Computed values

| formula | space group | case | functional | remark | result | lab value |
|---|---|---|---|---|---|---|
| tetragonal MoV4C4 | I4/m | - | DFT-LDA | - | electronic DOS in a window of about ±0.2 eV centered on the Fermi energy 0.513 states/eV per atom | - |
| orthorhombic HfCu2BaS4 | I222 | - | rMS-RPBEl | - | theoretical E_gap 1.76 eV | - |
| monoclinic Zn2CaSr3N3Cl3 | Cm | - | PET-MAD-S 1.6+D3(BJ) (machine-learned potential) | - | shear modulus (VRH average) 30.08 GPa; VRH Young's modulus 75.57 GPa; frequency of the highest optical mode at Γ in the computed cell 460.8 1/cm; formation energy referenced to the R3m phases of SrCaNCl and SrZnNCl -47.60 meV per atom; Poisson's ratio (Voigt–Reuss–Hill average) 0.256; longitudinal acoustic velocity (polycrystalline average) 4.679 km/s | - |
| triclinic GaInTeS5 | P1 | - | r2SCAN meta-GGA | - | frequency of the highest optical mode at Γ in the computed cell 387.0 1/cm | - |
| Ba3GeS4O | R3m | - | r2SCAN meta-GGA | - | average volume per atom 28.8 Å³/atom | - |
| Hf3ZrN2S2 | P3m1 | - | vdW-DF3-opt1 | - | electronic DOS in a window of about ±0.2 eV centered on the Fermi energy 0.396 states/eV per atom | - |
| GeO2 | I41/amd | - | PET-OMat-S (machine-learned potential) | - | average volume per atom 10.8 Å³/atom | GeO2 (P42/mnm): volume = 9.22 Å³/atom (diffraction) |
| hexagonal Zr3O2S | P6_3/mmc | - | r2SCAN meta-GGA | - | calculated density 6.734 g/cm3; average nearest-neighbor distance 2.352 Å; a 3.362 Å; lattice constant c 17.02 Å; mean bond length between the O site and its 6 nearest neighbours 2.310 Å | - |
| BaAg2SiS2Te2 | C2 | - | r²SCAN-L | - | hole conductivity effective mass (directional harmonic mean) 0.517 m₀ | - |
| rhombohedral GeBi2Se4 | R3m | - | HSE06 hybrid DFT | - | theoretical E_g (direct) 0.495 eV; hole conductivity effective mass (directional harmonic mean) 0.365 m₀ | - |
| Ta4V2C3 | P3m1 | - | HSE12s+SOC | - | theoretical E_gap 0.00 eV | - |
| orthorhombic Pb4GeTe5 | Immm | - | PET-OMat-S (machine-learned potential) | - | shear modulus (VRH average) 19.45 GPa; VRH Young's modulus 50.05 GPa; Poisson's ratio (Voigt–Reuss–Hill average) 0.287; longitudinal acoustic velocity (polycrystalline average) 2.934 km/s; S-wave velocity of the polycrystalline material 1.605 km/s; θ_D^el 164.7 K | - |
| tetragonal ordered Ta0.5Nb0.5Pd | P4/mmm | - | PET-OMat-S (machine-learned potential) | - | average volume per atom 16.4 Å³/atom | - |
| MnCr2Se4 | P-1 | - | DFT (PBEsol) | - | incompressibility 57 GPa | - |
| Co2Si | Fm-3m | - | r2SCAN meta-GGA | - | lowest zone-centre optic mode frequency (negative when imaginary) 240.3 1/cm | - |
| tetragonal ZnCaO2 | I4_1/amd | - | DFT-LDA | - | theoretical E_g (direct) 2.944 eV | - |
| Ba2LiCu | P4/mmm | - | PET-MAD-S 1.6 (machine-learned potential) | - | lowest zone-centre optic mode frequency (negative when imaginary) 46.64 1/cm | - |
| monoclinic Li3AsSe3S | Cm | - | BEEF-vdW | - | average volume per atom 23.5 Å³/atom | - |
| monoclinic SnGe5S2Te4 | Cm | [100] axis strained by +2%, remaining dimensions unchanged | DFT (PBEsol) | - | energy difference ΔE with respect to the unstrained lattice 2.690 meV per atom; uniaxial stress σ (positive in tension) 1.621 GPa | - |
| Al4SbP3 | P21 | - | HSE06 hybrid DFT | - | mean bond length between the P site and its 4 nearest neighbours 2.417 Å | - |
| trigonal SnPbK2As2 | P3m1 | - | HSE06 hybrid DFT | - | theoretical E_g (direct) 0.710 eV | - |
| SbSeBr | P21/m | - | DFT-LDA | - | ΔE_f -0.56 eV atom⁻¹ | - |
| CsRb2BiF6 | R3 | -1% biaxial strain in the (0001) plane | r2SCAN meta-GGA | - | ε_zz (z normal to the (0001) plane) 1.831 % | - |
| Cu2CdGeTe4 | I-42m | - | rev-vdW-DF2 | - | ΔE_f -0.13 eV atom⁻¹ | - |
| triclinic In3ZnAsTe4 | P1 | - | PBEsol+D3(BJ) | - | effective mass of electrons 0.06 m₀ | - |
| L12 Pt3Mn | Pm-3m | - | PET-OMat-S (machine-learned potential) | without LO-TO splitting | highest Γ-point phonon frequency 196 1/cm | - |
| orthorhombic PbHf2GeO8 | Cmmm | - | r2SCAN meta-GGA | - | calculated density 8.786 g/cm3; average nearest-neighbor distance 1.989 Å; a 6.727 Å; b 6.747 Å; lattice constant c 6.369 Å; mean bond length between the Pb site and its 6 nearest neighbours 2.166 Å | - |
| orthorhombic Y2O3 | Pbcn | at a pressure of 20 GPa | r2SCAN meta-GGA | without LO-TO splitting | highest Γ-point phonon frequency 652 1/cm | Y2O3 (Ia-3) at ambient pressure: highest zone-centre phonon = 592 cm⁻¹ (powder, Raman) |
| trigonal Ti2S2SeTe | P3m1 | - | optB88-vdW | - | average volume per atom 22.1 Å³/atom | - |
| orthorhombic RuMo | Pmma | - | PET-OMAD-S (machine-learned potential) | without LO-TO splitting | highest Γ-point phonon frequency 230 1/cm | - |
| triclinic MgAgLiSiSe3Te | P1 | - | evGW0@PBEsol | - | theoretical E_g (direct) 2.566 eV | - |
| MnP-type IrSi | Pnma | - | HSE06 hybrid DFT | doubtful: it includes the strain energy of another functional's geometry | ΔE_f -0.85 eV atom⁻¹ | formation enthalpy = -134 kJ/mol (298 K) |